## erniggliite (As$_2$S$_6$SnTl$_2$), biaxially strained by +1.2% in the (0001) plane
HSE06@PBE results
calculated smallest direct gap: 1.596 eV
experiment: unstrained As2S6SnTl2 (P-3): band gap 1.68 eV (powder, diffuse reflectance)

## ordered WS$_{1.5}$Se$_{0.5}$ (space group P3m1, no. 156), (0001) in-plane biaxial strain of +1%, no out-of-plane cell relaxation
PBE+D3(BJ) results
calculated smallest direct gap: 1.298 eV

## Hf$_2$S$_6$Zr, atomically thin sheet
HSE06@PBE results
calculated smallest direct gap: 2.247 eV

## O$_2$Ti(B) (space group C2/m, no. 12), ε_[001] = +1.2%, uniaxial
DFT-PBE results
calculated smallest direct gap: 2.901 eV
experiment: unstrained TiO2 (anatase, I41/amd): smallest direct gap 3.5 eV